Compound	Space group	Case	Functional	Computed bandgap energy [eV]	lab value
Al3P2As(11-20)	P3m1, trigonal	5.9 Å film	DFT-PBEsol	0.28	-
L12 Mg3Sn(111)	-	7.7 Å film	WC	0.00	-
rock-salt CsBr	Fm-3m, cubic	-	hybrid DFT (HSE06)	5.69	CsBr (Pm-3m): band gap = 7.3 eV
rhombohedral GeSe(11-20)	-	3.9 Å film	HSE06@PBE	1.60	bulk GeSe (orthorhombic): band gap = 1.2 eV (approximate value)